Simulation summary

Within PBEsol+DMFT, BFe₂ (I4/mcm) (+1.2% biaxial strain in the (001) plane) is found to have a largest paramagnetic-state d-shell local moment at long times of 0.933 μ_B, a highest instantaneous on-site magnetic moment of the d electrons of 1.960 μ_B and an effective mass enhancement of 2.243.
Within DFT-r2SCAN, Sr2Ni2As2N (C2/m) (+1% uniaxial strain along [001]) is found to have an a-axis lattice constant of 11.60 Å, a b-axis lattice constant of 3.963 Å, a unit cell dimension c of 7.121 Å, a theoretical density of 5.708 g/cm3, an average nearest-neighbour interatomic distance of 2.209 Å and a shortest bond length from As to its first coordination sphere of 2.358 Å.
BCuHgS₄Zn (I4̄) was studied in PBE0, where its calculated direct band gap equals 2.605 eV.
Ba4TiRuO8 (Cmmm) (on the lattice of Sr4TiRuO8) was studied in DFT-PBEsol, where its magnetic moment per atom equals 0.1 μB per atom.
Hf₂S₅TaTe (P3m1) was studied in r²SCAN+rVV10, where its elastic constant C33 equals 40.14 GPa, its elastic constant C44 equals 11.67 GPa and its Poisson's ratio (Voigt–Reuss–Hill average) equals 0.228.
NaO₁₂Pb₄Ta₃ (Im3̄m) was studied in DFT-r2SCAN, where its electron band mass equals 0.28 mₑ.
CdMnPdTi (Pmmm) was studied in MS0 (remark: doubtful: it includes the strain energy of another functional's geometry), where its formation energy from the elements equals -0.2 eV/atom.
Within DFT-r2SCAN, BiCl₆KMn (P312) is found to have a largest on-site spin moment of 4.533 μ_B.
AgO₂Sr (P4/mmm) was studied in DFT-PBEsol, where its min. optical phonon freq. at Γ (imag. as negative) equals 94.18 cm^-1.
Within LC-ωPBE, Cd₄OS₃ (Pmn2₁) is found to have a calculated direct band gap of 6.713 eV.
Zr2GaB (R-3m) (-0.5% biaxial strain in the (11-20) plane) was studied in SevenNet-l3i5 (machine-learned potential), where its cell volume per atom equals 18 Å3/atom.
Within SCAN+rVV10, α2-AlTi₃ is found to have a cell volume per atom of 16 Å3/atom. Experiment gives it a volume of 16.72 Å³/atom (300 K, diffraction).